Simulation summary

Task: estimate the HSE06 hybrid DFT result for wolframite-type MnReO4.
Answer: calculated least direct gap 0.85 eV

Q: What does r2SCAN meta-GGA give for Ir2NiSi in I4/mcm?
A: The largest atomic moment is 0.40 μB, the magnetisation is 0.12 T, the size of the spin polarisation at Fermi level is 16 % and the lead of parallel spins over the best other order is 6 meV per magnetic atom.

Task: estimate the r2SCAN meta-GGA result for Pd5Cu10Sn3 in I4mm.
Answer: formation energy -0.14 eV/atom

Q: What does r2SCAN meta-GGA give for Na3SbS4 in I-42m?
A: The net magnetic moment is 0.00 μB/atom.

Q: What does r2SCAN+U give for Cr5F13 in C2/m?
A: The largest atomic moment is 2.84 μB, the magnetisation is 0.00 T and the lead of parallel spins over the best other order is -98 meV per magnetic atom.

Task: estimate the r2SCAN+rVV10 result for TiOSe in R-3m.
Answer: formation energy -2.27 eV/atom

Q: What does HSE06+D3 give for Bi2TiO4Cl2 in I4/mmm?
A: The density is 6.82 g/cm³.

Task: estimate the r2SCAN+rVV10 result for ZrF3 in P6_3/mcm.
Answer: calculated band gap 0.00 eV

Task: estimate the r2SCAN+D3 result for AgYTe2 in R3m.
Answer: net magnetic moment 0.00 μB/atom

Task: estimate the evGW0 result for RbLiSi2O5 in P2_1.
Answer: calculated band gap 8.73 eV

In the lab, LaPt2Si2 (P4/nmm) shows a band gap of 0 eV (a metal, no gap).
Task: estimate the DFT (PBEsol) result for LaPt2Si2 in P4/nmm.
Answer: calculated band gap 0.00 eV

Task: estimate the r2SCAN meta-GGA result for V4Al in I4/mmm.
Answer: volume 14.1 Å³/atom

Experiment gives ZrSiO4 (zircon, I41/amd) a density of 4.68 g/cm³ (298 K, approximate).
Q: What does r2SCAN+D4 give for ZrSiO4 in R-3m?
A: The density is 2.60 g/cm³ and the energy above competing phases is 285 meV/atom.

Q: What does r2SCAN+U give for La2FeCrO6 in P21/c?
A: The net magnetic moment is 0.00 μB/atom.

Q: What does DFT (PBE) give for HfGeS in P4/nmm?
A: The formation energy is -1.05 eV/atom.

Q: What does r2SCAN+U give for Li4Fe3TiO8 in C2/m?
A: The net magnetic moment is 0.00 μB/atom.

Task: estimate the r2SCAN meta-GGA result for MgSn2F6 in P2_1/c.
Answer: shear modulus 7 GPa and Young's modulus 17.6 GPa

Q: What does r2SCAN meta-GGA give for BeB2C2 in P-3m1?
A: The net magnetic moment is 0.00 μB/atom.

Task: estimate the PBEsol+DMFT at 600 K with no U on the anions result for Rb2MnO3 in C2/c (double counting: following, kelvin: 600).
Answer: magnetic ions' share of the states at the poorer edge of the gap by DMFT, taken as 0 if there is no gap or a wide band sets it 49 %

Q: What does HSE06 hybrid DFT give for KAuI2 in Pnma?
A: The calculated band gap is 3.84 eV.

Q: What does r2SCAN meta-GGA give for BaNi2Sb2 in P4/nmm?
A: The net magnetic moment is 0.00 μB/atom.

Task: estimate the r2SCAN meta-GGA result for CsAgCl2 in P3121.
Answer: formation energy -1.44 eV/atom

Q: What does r2SCAN+U+rVV10 give for MnW2I8 in C2/m (remark: the magnetic order is undecided)?
A: The largest atomic moment is 4.49 μB and the magnetisation is 0.00 T.

Task: estimate the r2SCAN meta-GGA result for Mg2MnH7 in P-42m.
Answer: density 2.50 g/cm³, energy above competing phases 26 meV/atom and cohesive energy 2.49 eV/atom